First-principles data

DFT (PBE) predicts that Sc4O3Se3 (P2/m) has an atomic volume of 19.2 A^3/atom.
DFT (PBEsol) gives Ca3La3CdPb (R-3m) an atomic volume of 31.3 A^3/atom.
DFT (r2SCAN) gives VHfCN (I-4m2) an atomic volume of 10.6 A^3/atom.
PET-MAD-S 1.6 (machine-learned potential) gives 3C-silicon carbide (F-43m) an atomic volume of 10.3 A^3/atom. Experimentally, it has a volume of 10.35 Å³/atom (diffraction).
DFT (PBE) gives Li8HfO6 (R-3) (+3% uniaxial strain along [0001]) an atomic volume of 9.1 A^3/atom.
SevenNet-l3i5 (machine-learned potential) predicts that LaGaO3 (Pm-3m) has an atomic volume of 12.0 A^3/atom. Experiment gives LaGaO3 (Pnma) a volume of 11.78 Å³/atom (diffraction).
EAM (force field) predicts that CoPdNi2 (I4/mmm) has an atomic volume of 12.1 A^3/atom.
DFT (PBE) predicts that gray antimony (Sb) has an atomic volume of 32.4 A^3/atom. When it is measured, the volume is 30.21 Å³/atom (299 K, diffraction).
PBE+U gives RbFeSnO4 (P31c) an atomic volume of 20.1 A^3/atom.
DFT (PBE) gives PtAl4 (C2/m) (at 10 GPa) an atomic volume of 14.5 A^3/atom.
MACE-MPA-0 (machine-learned potential) predicts that LuAl3O6 (R3) has an atomic volume of 9.8 A^3/atom.
GFN1-xTB (tight binding) gives WMo3S4Se4 (P3m1) (remark: doubtful: it relaxed to a cell whose proportions differ from the given one's by over 8%) an atomic volume of 18.5 A^3/atom.
DFT (PBEsol) gives MnFeAsCl (P3m1) (at 4 GPa) an atomic volume of 15.3 A^3/atom.
DFT (PBE) predicts that δ-MoN (P63mc) (+1% biaxial strain in the (0001) plane) has an atomic volume of 10.2 A^3/atom. In the lab, unstrained MoN (P63mc) shows a volume of 10.01 Å³/atom (diffraction).
DFT (PBEsol) predicts that ordered Sc0.6In0.4N (R-3m) (-1.5% biaxial strain in the (0001) plane) has an atomic volume of 11.5 A^3/atom.
PET-MAD-S 1.6+D3(BJ) (machine-learned potential) gives Bi4SSeTe4 (C2/m) (at 8 GPa) an atomic volume of 27.6 A^3/atom.